{"formula": "BAs", "case": "neutral As vacancy defect (Vac_As) in a sheet, 32-atom simulation cell, B-rich chemical potentials", "xc": "PBEsol+D3(BJ)", "remark": "doubtful: it includes the strain energy of another functional's geometry", "E_f [eV]": 6.9}
{"formula": "alpha-Sn", "sg": "Fd-3m", "case": "(001) surface, 11.6 Å film, hydrogen-capped", "xc": "GGA-PBE", "electron affinity [eV]": 4.5}
{"formula": "In₄TeSe₂S", "case": "two-dimensional structure", "xc": "LAK", "remark": "doubtful: it includes the strain energy of another functional's geometry", "enthalpy of formation [eV per atom]": -0.7}
{"formula": "PbSi₃C₂Ge₂", "sg": "Pm, no. 6", "xc": "GGA-PBE", "enthalpy of formation [eV per atom]": 0.4}
{"formula": "InSbTe3", "sg": "P-1", "case": "Ge substituting for In, 1 in 6", "xc": "r²SCAN", "remark": "doubtful", "DOS within ~0.4 eV of EF [states/eV per atom]": 0.260}
{"formula": "L12 AlFe3", "sg": "Pm-3m", "case": "(111) surface, 6.2 Å film", "xc": "GGA-PBE", "remark": "doubtful: it includes the strain energy of another functional's geometry", "surface energy γ [J m⁻²]": 2.1}
{"formula": "PtS", "sg": "P4₂/mmc, no. 131", "case": "neutral interstitial Cu atom (Cuᵢ), -1% biaxial (001) strain, 32-atom supercell, Pt-rich conditions", "xc": "GGA-PBE", "remark": "doubtful: it includes the strain energy of another functional's geometry", "E_f [eV]": 2.0}
{"formula": "Zn6P3I2Br", "sg": "P31m", "xc": "GGA-PBEsol", "S-wave velocity of the polycrystalline material [km s⁻¹]": 1.785, "Debye characteristic temperature from elastic data [K]": 203.9}
{"formula": "GeSSe", "sg": "P3m1, no. 156", "case": "two-dimensional structure, 1-layer slab", "xc": "DFT-LDA", "remark": "doubtful", "ionization potential (IP) [eV]": 5.7}
{"formula": "Al3In2As3Sb2", "sg": "Cm", "case": "neutral In vacancy (next to 4 As), 30-atom cell", "xc": "GGA-PBEsol", "mean outward relaxation of the nearest neighbours around the defect [Å]": -0.335, "largest displacement of a host atom [Å]": 0.425}
{"formula": "Al5P2As3", "sg": "Imm2", "case": "neutral Al-on-As antisite (site 2 of 2), 30-atom cell", "xc": "GGA-PBEsol", "remark": "doubtful: the moment doesn't fit the electron count, so bands are partly filled on this k-mesh", "calculated HOMO-LUMO gap [eV]": 0.000}
{"formula": "MnSe", "sg": "R3̄m, no. 166", "case": "neutral Se vacancy defect (Vac_Se), 28-atom simulation cell, Se-rich chemical potentials", "xc": "TPSS", "remark": "doubtful: it includes the strain energy of another functional's geometry", "E_f [eV]": 3.6}
{"formula": "spinel MgIn2O4", "sg": "Fd-3m", "xc": "r²SCAN", "remark": "doubtful: it includes the strain energy of another functional's geometry", "enthalpy of formation [eV per atom]": -2.1}
{"formula": "zinc blende GaAs", "sg": "F4̄3m, no. 216", "case": "Cd dopant on a Ga site (Cd_Ga), 1/16 substitution", "xc": "GGA-PBE", "unit-cell parameter a [Å]": 5.788, "mean distance between the dopant and its 4 nearest neighbours [Å]": 2.609, "relative variation of the volume per atom [%]": 1.067}
{"formula": "SnGe4C", "sg": "P3m1", "case": "neutral C vacancy, 24-atom cell, from the pure elements", "xc": "optB86b-vdW", "remark": "doubtful: it includes the strain energy of another functional's geometry", "E_f [eV]": -2.6}
{"formula": "ZnN₂H₄Se", "sg": "P2₁, no. 4", "case": "neutral antisite N on the Se sublattice (N_Se), relative to the pure elements, supercell of 32 atoms", "xc": "GGA-PBEsol", "E_f [eV]": 3.5}
{"formula": "Zr₂TiN₃", "sg": "P3̄m1, no. 164", "case": "(101̄0)-oriented surface, 10.9 Å thick film", "xc": "GGA-PBEsol", "work function [eV]": 3.6}
{"formula": "PbSn₄SeTe₄", "sg": "Fmm2, no. 42", "case": "Sb dopant on a Te site (Sb_Te) (site 2 of 4), 1/12 substitution", "xc": "GGA-PBE", "remark": "doubtful: the k-mesh, or the interpolation on it, may be too coarse", "unit-cell parameter a [Å]": 6.279, "cell parameter along the b axis [Å]": 6.408}
{"formula": "WMo₃S₄Te₄", "sg": "P3m1, no. 156", "case": "neutral antisite W on the Mo sublattice (W_Mo) (site 2 of 3), periodic cell with 36 atoms", "xc": "rVV10", "mean outward relaxation of the nearest neighbours around the defect [Å]": -0.010, "largest displacement of a host atom [Å]": 0.014}
{"formula": "Ta₂NbC₂Si", "sg": "I4mm, no. 107", "case": "Mo dopant on a Nb site (Mo_Nb), 1/5 substitution", "xc": "GGA-PBE", "DOS within ~0.4 eV of EF [states/eV per atom]": 0.365}
{"formula": "ordered ZrSe₁.₅S₀.₅", "sg": "Cm, no. 8", "case": "two-dimensional structure, 1-layer slab", "xc": "HSE", "remark": "doubtful", "ionization potential (IP) [eV]": 6.2}
{"formula": "ordered PbS₀.₅Se₀.₅", "sg": "R3̄m, no. 166", "measured": "PbS0.5Se0.5 (alloy, Fm-3m): band gap = 0.33 eV (300 K)", "xc": "HSE", "calculated band gap Eg [eV]": 0.9}
{"formula": "CaZn₂Sb₂", "case": "slab model of the (101̄1) surface, ≈14-Å-thick layer", "xc": "GGA-PBE", "electron affinity [eV]": 3.6}
{"formula": "Ba₄SnPbO₈", "sg": "Cmmm, no. 65", "xc": "GGA-PBE", "mean atomic volume [Å³/atom]": 18}
{"formula": "PtNiSi", "sg": "I4̄m2, no. 119", "case": "(1 0 0)-oriented surface, 3.9 Å thick film", "xc": "GGA-PBEsol", "average nearest-neighbor distance [Å]": 2.347, "slab thickness between the outermost nuclei [Å]": 2.021, "minimum distance between any two atoms [Å]": 2.337}
{"formula": "WSSe", "sg": "P3̄m1, no. 164", "case": "two-dimensional structure, 2-layer stack", "xc": "r2SCAN+D3(BJ)", "cleaving energy [J m⁻²]": 0.5}
{"formula": "frohbergite (FeTe₂)", "case": "(0 0 1)-oriented surface, 5.8 Å thick film", "xc": "GGA-PBEsol", "remark": "doubtful", "surface energy γ [J m⁻²]": 1.2}
{"formula": "GeSiN₂O", "sg": "Cm, no. 8", "case": "(0 1 0)-oriented surface, 7.5 Å thick film", "xc": "r²SCAN", "calculated band gap Eg [eV]": 2.1}
{"formula": "Al4As3P", "sg": "P-43m", "case": "Sn substituting for As, 16.7% Sn", "xc": "GGA-PBEsol", "unit-cell parameter a [Å]": 5.688, "mean distance between the dopant and its 4 nearest neighbours [Å]": 2.581, "relative variation of the volume per atom [%]": 3.531}
{"formula": "rhombohedral Sb", "sg": "R3̄m, no. 166", "case": "(0001)-oriented surface, 7.4 Å thick film", "xc": "PET-MAD-S 1.6 (machine-learned potential)", "surface energy γ [J m⁻²]": 0.2}
{"formula": "Al2CTe", "sg": "R3m", "xc": "SevenNet-0 (machine-learned potential)", "lowest ω_opt(Γ) (< 0 if imaginary) [cm⁻¹]": 84.54}
{"formula": "Ta₂NbC₃", "sg": "Immm, no. 71", "case": "(0 1 0)-oriented surface, 6.7 Å thick film", "xc": "GGA-PBE", "work function [eV]": 3.5}